Calculated properties

| Formula | Space group | Case | Functional | Result | experimental value |
|---|---|---|---|---|---|
| Hf | Im-3m | - | GGA-PBEsol | mass density 13.96 g cm⁻³; average nearest-neighbor distance 3.022 angstrom; lattice parameter along the a axis 3.489 angstrom; closest interatomic contact involving hafnium 3.022 angstrom | density 12.61 g/cm³ (bcc, 2273 K), a = 3.615 Å (β, A2 (bcc), high-temperature phase) |
| CsCl-type KI | - | - | DFT-LDA | volume per atom 34.8 Å^3/atom | KI (Fm-3m): volume 43.78 Å³/atom (diffraction) |
| TiTaVC2 | #160 | - | GGA-PBEsol | lowest Γ-point phonon frequency excluding acoustic modes (imaginary reported as negative) 111.6 cm⁻¹ | - |
| RbLi3I4 | #221 | - | rev-vdW-DF2 | effective mass of electrons 0.30 m0 | - |
| ZnHg3S4 | #215 | - | GGA-PBEsol | Hill-averaged shear modulus GH 19.03 GPa; VRH Young's modulus 51.95 GPa; highest Γ-point phonon frequency of the simulation cell 291.1 cm⁻¹; ΔH_mix relative to ZnS (F-43m) and HgS (F-43m) 12.37 meV/atom; νH 0.365; polycrystalline longitudinal sound velocity 3.590 km s⁻¹ | - |
| A15 V3Sb | - | - | GGA-PBE | lowest Γ-point phonon frequency excluding acoustic modes (imaginary reported as negative) 103.8 cm⁻¹ | - |
| rocksalt SnP | - | - | PBE+rVV10L | volume per atom 21.6 Å^3/atom | - |
| MgZnSSe | #156 | P = 1.5 GPa | LDA (VWN) | directionally averaged hole effective mass (harmonic mean) 0.495 m0 | - |